DFT results

| compound | symmetry | method | result | observed |
|---|---|---|---|---|
| Hf3Si3N8 | R-3m | GGA-PBE | atomic volume 11.0 A^3/atom | - |
| Cd4Mg4Te7Se | P3m1 | PET-OMat-S (machine-learned potential) | enthalpy of formation -0.69 eV per atom | - |
| chalcopyrite lithium indium diselenide | - | GGA-PBE | atomic volume 27.0 A^3/atom | - |
| Mo | Fm-3m | GGA-PBE | atomic volume 16.0 A^3/atom | Mo (Im-3m): volume = 15.59 Å³/atom (diffraction) |